DFT results

BiCu2Ca2As [P-6m2]
functional: mBEEF
density of states within about 0.2 eV of the Fermi level: 0.187 states/eV per atom

AgW5 [Cmmm], ε_biax = -2% in the (001) plane
functional: DFT (PBEsol)
volume: 15.6 Å³/atom

1T-tantalum diselenide, [11-20] axis strained uniaxially by -1.6%
functional: HSE06+D3(BJ)
calculated band gap: 0.00 eV
experimental value: unstrained TaSe2 (P63/mmc): band gap 0 eV (a metal, no gap)

Ga2Ba3O6 [I4/mmm]
functional: DFT (PBEsol)
elastic constant C13: 60.58 GPa
elastic constant C33: 182.4 GPa
elastic constant C44: 45.11 GPa
Poisson's ratio (Hill average): 0.304
longitudinal speed of sound in a polycrystal: 5.163 km/s
transverse speed of sound in a polycrystal: 2.739 km/s

GaNiTi2 [P4/mmm]
functional: DFT-LDA
formation energy: -0.47 eV/atom

Cd3BaO4 [Cmmm]
functional: HISS
volume: 17.8 Å³/atom

Al2Ga2P3Sb [Cmm2]
functional: vdW-DF3-opt2
electron effective mass: 0.16 m_e

CoMnLa2Si6 [Amm2]
functional: MACE-MPA-0 (machine-learned potential)
transverse speed of sound in a polycrystal: 3.266 km/s
elastic Debye temperature: 418.9 K

TiZrGe [P4/nmm]
functional: r2SCAN+SOC
calculated band gap: 0.00 eV

molybdenum dinitride [P63/mmc], [11-20] axis strained uniaxially by +2.4%
functional: DFT (PBEsol)
remark: without LO-TO splitting
highest zone-center phonon: 1131 cm-1

Ir2PtNi [I-4m2], +1.5% biaxial strain in the (001) plane
functional: TPSS
density of states within about 0.2 eV of the Fermi level: 1.220 states/eV per atom
mean Fermi velocity: 3.270 10⁵ m/s

Sr4Br3ClI4 [P1]
functional: PET-OMat-S (machine-learned potential)
remark: doubtful: it includes the strain energy of another functional's geometry
energy of mixing from SrBrI and SrClI in the C2/m structure: 3.467 meV/atom

Pt3TeS5 [Cm], [010] axis strained uniaxially by +1.5%
functional: HSE06+D3(BJ)
energy relative to the unstrained cell: 2.271 meV/atom
uniaxial stress, positive in tension: 2.639 GPa

BaAg2Si2 [I4/mmm]
functional: BEEF-vdW
volume: 22.4 Å³/atom

CuNiSb [P4/nmm]
functional: DFT (PBEsol)
formation energy: -0.13 eV/atom

BaTa2O6 [P-31m], +1.6% biaxial strain in the (0001) plane
functional: TASK
calculated smallest direct gap: 5.218 eV
experimental value: unstrained BaTa2O6 (tetragonal, P4/mbm): band gap 3.8 eV

rhombohedral antimony telluride, shear strain of +3.6% between the [11-20] and [0001] directions
functional: BEEF-vdW
energy relative to the unstrained cell: 1.980 meV/atom
shear stress: 0.494 GPa

RhRuP [F-43m]
functional: SevenNet-l3i5 (machine-learned potential)
formation energy: -0.55 eV/atom

L12 Co3Ti [Pm-3m], ε_biax = -3.6% in the (111) plane
functional: MN15-L
remark: doubtful
magnetic moment: 0.68 μB/atom

RuCo2Si2 [I4/mmm], +2% (001) biaxial strain, out-of-plane dimension fixed
functional: r2SCAN meta-GGA
density of states within about 0.2 eV of the Fermi level: 0.527 states/eV per atom
spin polarisation near the Fermi level: -62.03 %
largest spin moment on one atom: 1.379 μB
energy relative to the unstrained cell: -20.01 meV/atom
mean in-plane stress, positive in tension: 4.686 GPa

PdRb2TeSe [Imm2]
functional: r2SCAN meta-GGA
remark: without LO-TO splitting
highest zone-center phonon: 211 cm-1

AlLi2 [Cmcm]
functional: r2SCAN meta-GGA
volume: 16.5 Å³/atom

InScY2N4 [I4/mmm], at a pressure of 6 GPa
functional: DFT (PBEsol)
volume: 12.8 Å³/atom

Na2YAsO4 [P2/m]
functional: HSE06 hybrid DFT
bulk modulus: 97 GPa

Pd3Au [Pmm2]
functional: DFT (PBEsol)
volume: 15.2 Å³/atom

HfGe3Si2N8 [R3m]
functional: HSE06 hybrid DFT
calculated smallest direct gap: 3.034 eV

TlLiCl2 [Cmcm]
functional: r2SCAN meta-GGA
hole mass (harmonic mean over directions): 1.083 m_e

SnPb5S5Se [P3m1], +3.6% (0001) biaxial strain, out-of-plane dimension fixed
functional: AM05
remark: doubtful: a control may not isolate what it is meant to, or may not be quite as described
calculated band gap: 0.37 eV

VCu3SSe3 [R3m]
functional: PET-OMAD-S+D3(BJ) (machine-learned potential)
lowest optical phonon at the zone centre (negative if imaginary): 70.37 cm⁻¹

GaInScY [F-43m]
functional: DFT (PBEsol)
formation energy: -0.54 eV/atom

LiCd2GaO4 [I-42m], on the lattice of LiZn2GaO4
functional: HISS
calculated smallest direct gap: 3.498 eV

CsTlGeCl5Br [Imm2]
functional: r2SCAN meta-GGA
density: 4.196 g/cm³
mean distance to the nearest neighbour: 2.613 Å
lattice constant a: 7.140 Å
lattice constant b: 7.301 Å
lattice constant c: 10.13 Å
mean distance from the Cs site to its 12 nearest neighbours: 3.607 Å